DFT (PBEsol) gives YAlO3 (space group Imma) (-0.75% uniaxial strain along [001]) a volume per atom of 10.0 Å³ per atom. In experiments on unstrained YAlO3 (P63/mmc), the volume is 12.34 Å³/atom (diffraction).
PET-OMAD-S (machine-learned potential) predicts that hcp Ta (space group P63/mmc) has a volume per atom of 18.1 Å³ per atom. Experimentally, Ta (P-421m) has a volume of 18.44 Å³/atom (295 K, diffraction).
DFT (PBE) predicts that N2ScY (space group Cm) has a ΔEf of -1.99 eV/atom.
DFT-LDA gives Ge2NbSi2Ti3 (space group Pmmm) (under uniaxial strain of +2% in the [001] direction) a volume per atom of 15.0 Å³ per atom.
DFT (PBE) gives ordered In0.5Ga0.25Al0.25P (space group P-4m2) (cell parameters taken from In2GaAlAs4) a bulk modulus B of 38 GPa.
optB88-vdW predicts that CuO4ScSi (space group I212121) (pressurized to 3 GPa) has a conduction-band effective mass of 0.70 m0.
DFT (PBE) gives IrCo (space group P63/mmc) (+3.6% biaxial strain in the (0001) plane) (remark: not the ground state) a magnetic moment per atom of 0.97 μ_B/atom.
PET-OMat-S (machine-learned potential) predicts that C2TiW (space group P-6m2) has a frequency of the lowest Γ-point optical mode (negative values denote imaginary frequencies) of 232.5 cm⁻¹.
DFT (PBE) gives LaPt (space group Cmcm) a volume per atom of 25.4 Å³ per atom.
DFT (PBE) predicts that AuAlO2 (space group R-3m) has a static dielectric constant κ of 12.7.
PET-MAD-S 1.6 (machine-learned potential) gives Cd3SeTe2 (space group P3m1) a frequency of the lowest Γ-point optical mode (negative values denote imaginary frequencies) of 23.58 cm⁻¹.
MACE-MPA-0 (machine-learned potential) gives a sheet of SnSeTe (+1.2% biaxial strain in its plane) (remark: without LO-TO splitting) an ω_max(Γ) of 190 cm⁻¹.
optB88-vdW predicts that C2K2Pt (space group P-3m1) (remark: doubtful) has a reciprocal of the direction-averaged inverse hole effective mass of 0.509 m0.
HSE06 hybrid DFT predicts that a 2D sheet of PtS2Se2V has a calculated band gap Eg of 0.00 eV.
EAM (force field) predicts that WMo2Pt6 (space group C2/m) (-1.6% uniaxial strain along [001]) has a volume per atom of 15.6 Å³ per atom.
revPBE gives As4In8NP3 (space group R3m) a calculated band gap Eg of 0.00 eV.
mBJ gives ordered Ga0.75Al0.25P0.75As0.25 (space group R3m) a reciprocal of the direction-averaged inverse hole effective mass of 0.324 m0.
DFT (PBEsol) gives O6Sb2W (space group Aea2) (ε_biax = +3% in the (010) plane) an E(ε) − E(0) of 5.478 meV atom⁻¹ and an average in-plane normal stress (+ tensile, − compressive) of 1.850 GPa.
PET-OMat-S (machine-learned potential) gives Fe2NiPdPt2 (space group Cm) a volume per atom of 13.0 Å³ per atom.
HSE06@PBE gives Bi3O7Sb (space group P-1) a calculated band gap Eg of 3.31 eV. In the lab, it shows a band gap of 2.71 eV (powder, UV-vis diffuse reflectance).
DFT (PBEsol) predicts that a 2D sheet of ordered In0.5Ga0.5S has a conduction-band effective mass of 0.21 m0.
LAK gives ordered In0.5Ga0.5Se0.25Te0.75 (space group Fmm2) a volume per atom of 33.2 Å³ per atom.
DFT (PBE) predicts that zircon-type LuO4V (space group I41/amd) (under uniaxial strain of +1.5% in the [001] direction) has an average transverse strain of -0.445 %.
DFT-LDA gives MgMn2Se4 (space group Fd-3m) (ferromagnetic) an a of 10.30 Å, a ρ of 5.473 g cm⁻³ and an average nearest-neighbour interatomic distance of 2.440 Å.